Calculated properties

* Pb4H6Cl10Si4 in P-1, under 1.5 GPa: LDA average volume per atom 20.2 Å^3/atom
* IrGe in Pnma: SOGGA average volume per atom 15.2 Å^3/atom [lab value: volume = 15.37 Å³/atom (diffraction)]
* B4N2PAs in Cm: PBEsol average volume per atom 9.2 Å^3/atom
* Ca3Ga3Si2SbO14 in P321: HSE06 average volume per atom 12.4 Å^3/atom
* Nb5MoSn2 in P-4m2: SOGGA11 average volume per atom 18.4 Å^3/atom
* CrFeIr2 in Pmmm, +2% biaxial strain parallel to (001): LDA average volume per atom 12.7 Å^3/atom
* antiperovskite Sr3SnO: PBEsol average volume per atom 26.4 Å^3/atom
* Pb2CdO2I2 in C2/m: rVV10 average volume per atom 26.3 Å^3/atom
* Mg2Sc6O in Fm-3m, -3% biaxial strain parallel to (110): SCAN+rVV10 average volume per atom 19.8 Å^3/atom
* SrCaIrPtSn4 in Amm2, +1% biaxial strain parallel to (001): HSE06 average volume per atom 23.7 Å^3/atom
* 2H-copper aluminum oxide in P63/mmc, +0.5% biaxial strain parallel to (10-10): r2SCAN average volume per atom 10.0 Å^3/atom [lab value: unstrained CuAlO2 (P63/mmc): volume = 9.99 Å³/atom (diffraction)]
* La3NbO7 in Pnma, +2.4% biaxial strain in the (100) plane: r2SCAN average volume per atom 15.6 Å^3/atom [lab value: unstrained La3NbO7 (Pnma): volume = 14.94 Å³/atom (diffraction)]
* Mg8SSe7 in P3m1: SevenNet-0 (machine-learned potential) average volume per atom 26.5 Å^3/atom
* Mg3Y3CuSi2 in P-62m: PBEsol average volume per atom 20.6 Å^3/atom
* ordered AlP0.25As0.75 in Amm2: PBEsol average volume per atom 22.3 Å^3/atom
* TiRhCoGa in F-43m: PBEsol (remark: not the ground state) average volume per atom 13.0 Å^3/atom
* CS2 (carbon disulfide) in P-3m1: r2SCAN+D3(BJ) average volume per atom 14.1 Å^3/atom
* Y3AgPd2Si2Ge in Amm2, +3% [100] uniaxial strain: r2SCAN average volume per atom 19.5 Å^3/atom
* PbHg6Te7 in R3m: PBEsol average volume per atom 36.1 Å^3/atom
* Mg3ZnHg2S4Se2 in P1: r2SCAN average volume per atom 24.2 Å^3/atom
* C14H14N4O4 in P-1, +4.5% biaxial strain in the (100) plane: rVV10 average volume per atom 9.6 Å^3/atom [lab value: unstrained C14H14N4O4 (P-1): volume = 9.93 Å³/atom (298 K, diffraction)]
* Al2SnSe in I-42d: LAK average volume per atom 28.0 Å^3/atom
* PdAgCu3 in C2/c: MACE-MPA-0 (machine-learned potential) average volume per atom 13.9 Å^3/atom
* TiNb2WCo2 in I4mm, +3% biaxial strain parallel to (001): SevenNet-0 (machine-learned potential) average volume per atom 15.3 Å^3/atom